| formula | space group | theory | volume [Å³/atom] | experiment |
|---|---|---|---|---|
| Fe9Nb2Zr | P3m1 | r²SCAN | 13.7 | - |
| CuNd2Ge3 | Fmmm | r²SCAN | 21.3 | - |
| BaCu2Al3 | Cmcm | r2SCAN+rVV10 | 18.9 | - |
| Zn7Hg8PbO16 | C2/m | r2SCANh | 14.1 | - |
| TiV5C6 | C2/m | r²SCAN | 9.1 | - |
| Ga3RuSm3 | C2/m | r2SCAN+rVV10 | 22.5 | - |
| Sc5GeTe4 | R-3m | r2SCAN+rVV10 | 24.5 | - |
| α-GaGeTe | - | r²SCAN | 28.7 | - |
| GaY5Se4 | I4/m | r²SCAN | 24.4 | - |
| Zr2NiAl3 | R-3m | r²SCAN | 16.6 | - |
| CaAu2O4 | I41/a | r²SCAN | 13.0 | volume 12.86 Å³/atom (diffraction) |
| GdBN2 | R-3c | r2SCAN+rVV10 | 11.4 | - |
| CuGe2P3 | Cc | HSE06 | 19.2 | - |
| Cu24SrBa7O32 | Fmmm | r2SCAN+U | 14.8 | - |
| ZnAg3 | Cmce | r²SCAN | 16.5 | - |
| HgZn3Te4 | I-42m | r2SCAN+rVV10 | 29.6 | - |
| Ba8ZrW16O72Te7 | Cm | r²SCAN | 14.9 | - |
| Ti7Zn8SiN16 | P1 | r2SCANh | 11.7 | - |
| SnAlCuS4 | Imma | r2SCAN+rVV10 | 18.8 | - |
| Nb4Ra5O15 | P-3m1 | r2SCAN+rVV10 | 14.9 | - |
| GaZnMn6N2 | Fm-3m | r²SCAN | 12.2 | - |
| Ca2Pd2Si | Fdd2 | r²SCAN | 21.0 | - |
| La17Sc6SbO36 | P1 | GGA-PBEsol | 16.1 | - |
| Th2Zn17-type Al2Fe15Sm2 | - | r²SCAN | 14.2 | - |
| orthorhombic BeSiN2 | - | r2SCAN+rVV10 | 8.3 | volume 8.36 Å³/atom (diffraction) |
| ZnPrGe | P6_3/mmc | r²SCAN | 22.2 | - |
| YK3Si2O7 | P6_3/mcm | r²SCAN | 15.5 | - |
| Li3N | P6/mmm | r²SCAN | 10.9 | volume 11.36 Å³/atom (diffraction) |
| VCuO3 | C2/c | r2SCAN+U | 12.2 | - |
| CaBi6O20P4 | P-1 | HSE06 | 13.7 | volume 13.41 Å³/atom (293 K, diffraction) |
| NiBi2PbO6 | P2_1/c | r2SCAN+rVV10 | 13.1 | - |
| Ta2ZrN | P4/nmm | r²SCAN | 15.4 | - |